Computed values

Within r2SCAN, orthorhombic zinc silicon diarsenide (ZnSiAs2) (space group Pna2_1, no. 33) is found to have a density ρ of 4.701 g cm⁻³, an average nearest-neighbor distance ⟨dNN⟩ of 2.375 angstrom, a lattice parameter a of 6.739 angstrom, a unit-cell parameter b of 7.892 angstrom, a length of lattice vector c of 6.464 angstrom and an avg. distance from Zn to its 4 NNs of 2.455 angstrom. When ZnSiAs2 (chalcopyrite, I-42d) is measured, the density is 4.69 g/cm³ (pycnometric). orthorhombic Ag2LaPt3 (space group Cmmm, no. 65) was studied in r2SCAN, where its theoretical bandgap energy equals 0.00 eV. Within r²SCAN+SOC, rhombohedral Pb5Pt6Sn (space group R32, no. 155) (-0.75% biaxial strain in the (0001) plane) is found to have a theoretical bandgap energy of 0.00 eV. Within r2SCAN, rhombohedral AgAlF6 (space group R-3, no. 148) is found to have a density ρ of 4.375 g cm⁻³, an average nearest-neighbor distance ⟨dNN⟩ of 1.843 angstrom, a lattice parameter a of 4.918 angstrom, a length of lattice vector c of 13.53 angstrom and a mean Ag-site bond distance (CN = 6) of 2.089 angstrom. layered hexagonal MgMoN2 (+0.8% uniaxial strain along [11-20]) was studied in r2SCAN, where its mean atomic volume equals 9.7 A^3/atom. When unstrained MgMoN2 (P63/mmc) is measured, the volume is 9.68 Å³/atom (298 K, diffraction). tetragonal Cl4SrZn (space group I4_1/a, no. 88) was studied in HSE06, where its lattice parameter a equals 6.539 angstrom, its length of lattice vector c equals 14.51 angstrom, its density ρ equals 3.156 g cm⁻³, its average nearest-neighbor distance ⟨dNN⟩ equals 2.413 angstrom and its avg. distance from Sr to its 8 NNs equals 3.037 angstrom. tetragonal AlSiY (space group P4/nmm, no. 129) was studied in r2SCAN, where its density ρ equals 4.086 g cm⁻³, its average nearest-neighbor distance ⟨dNN⟩ equals 2.756 angstrom, its lattice parameter a equals 4.028 angstrom, its length of lattice vector c equals 7.213 angstrom and its mean Y-site bond distance (CN = 9) equals 3.061 angstrom. Within PET-OMAD-S (machine-learned potential), rock-salt scandium monoarsenide (space group Fm-3m, no. 225) is found to have a G_VRH of 50.32 GPa, a Young's modulus (Voigt–Reuss–Hill average) of 127.1 GPa, an elastic constant C11 of 204.4 GPa, an elastic constant C12 of 32.04 GPa, an elastic constant C44 of 34.55 GPa and a maximum zone-centre phonon frequency ω_max of the modelled cell of 242.7 cm^-1. monoclinic BCs3OS2 (space group Pm, no. 6) was studied in HSE06 (remark: doubtful: it includes the strain energy of another functional's geometry), where its energy relative to the composition-weighted average of Cs3BO3 and Cs3BS3 in their P63/m forms equals -2.679 meV per atom. tetragonal BaFGaSi (space group P4/nmm, no. 129) was studied in BLYP (remark: doubtful: it includes the strain energy of another functional's geometry), where its E_f equals -1.61 eV per atom. LaIr (space group R-3m) was studied in PBEsol, where its DOS within ~0.2 eV of EF equals 0.914 states/eV per atom. Cu2SiS3 (space group Cmc21) (-2% biaxial strain in the (001) plane) was studied in PBEsol, where its mean atomic volume equals 16.6 A^3/atom. cubic Al8Pd3Pt (space group Pm-3m, no. 221) was studied in PBEsol, where its mean atomic volume equals 17.0 A^3/atom. Within PBEsol, tetragonal GeO8Sn3 (space group P-4m2, no. 115) (at 5 GPa) is found to have an ε(0) of 13.0. Within SevenNet-l3i5 (machine-learned potential), orthorhombic CaClI3Rb2 (space group Immm, no. 71) is found to have a mean atomic volume of 44.9 A^3/atom. Within WC+SOC, orthorhombic AlGaHgSc (space group Pmmm, no. 47) is found to have a DOS within ~0.2 eV of EF of 0.347 states/eV per atom and an average vF of 7.427 10⁵ m/s. Ca2CuN2 (space group I4/mmm) was studied in PBEsol, where its E_f equals -0.65 eV per atom. cubic MoV2 (space group Fd-3m, no. 227) was studied in HSE06 (remark: doubtful: it includes the strain energy of another functional's geometry), where its E_f equals -0.02 eV per atom. Within r²SCAN+rVV10, tetragonal zinc aluminum selenide (ZnAl2Se4) (space group P-42m, no. 111) (+0.75% uniaxial strain along [110]) is found to have a strain energy per atom of 0.381 meV per atom and a uniaxial tensile stress (negative in compression) of 0.688 GPa. Within rev-vdW-DF2, orthorhombic titanium trialuminide (TiAl3) (space group Fmmm, no. 69) is found to have a mean atomic volume of 15.9 A^3/atom. monoclinic GeLi2S2Se2Sn (space group Cm, no. 8) was studied in r2SCAN (remark: doubtful: the cell and its end members may not have kept one structure), where its energy relative to the composition-weighted average of Li2SnGeS4 and Li2SnGeSe4 in their Cm forms equals -0.948 meV per atom. monoclinic GaN4ScY2 (space group Cm, no. 8) was studied in r²SCAN+rVV10, where its E_f equals -1.54 eV per atom. orthorhombic Ba2Mg2S3Se (space group Pmm2, no. 25) was studied in HSE06, where its theoretical minimum direct band gap equals 3.095 eV. Within r2SCAN, rhombohedral Cd4SeTe4Zn (space group R3m, no. 160) (remark: doubtful: two programs disagree under PBEsol) is found to have a c-axis component of the lattice thermal conductivity tensor at 300 K of 4.007 W/m·K. LaSe2 (space group Immm) (+2.25% biaxial strain in the (010) plane) was studied in r²SCAN+D3(BJ)-ATM (remark: without LO-TO splitting), where its highest optical phonon frequency at Γ equals 286 cm^-1. tetragonal Cu4Te4Ti (space group I-42m, no. 121) was studied in PET-MAD-S 1.6 (machine-learned potential), where its mean atomic volume equals 23.8 A^3/atom. MgGa2S3Se (space group P1) was studied in SevenNet-l3i5 (machine-learned potential), where its mean atomic volume equals 23.7 A^3/atom. orthorhombic F2H5N (space group Imm2, no. 44) was studied in PBEsol+D3(BJ) (remark: without LO-TO splitting), where its highest optical phonon frequency at Γ equals 3257 cm^-1. orthorhombic GeSi5 (space group Imm2, no. 44) was studied in sX-LDA, where its theoretical minimum direct band gap equals 1.293 eV. Within PBEsol, trigonal Al5GaP5Sb (space group P3m1, no. 156) is found to have a B0 of 77 GPa. Within PET-OMAD-S (machine-learned potential), orthorhombic Al2AsGa2N3 (space group Cmm2, no. 35) is found to have a mean atomic volume of 13.4 A^3/atom. Within PET-OMAD-S+D3(BJ) (machine-learned potential), SeOF2 (space group Pca21) (remark: without LO-TO splitting) is found to have a highest optical phonon frequency at Γ of 907 cm^-1.